Benchmark for Sr7Mn4O12 (P21/c)

Volume. Calculations give 14.62 Å³/atom with r2SCAN+U. Experiment gives 14.66 Å³/atom (diffraction).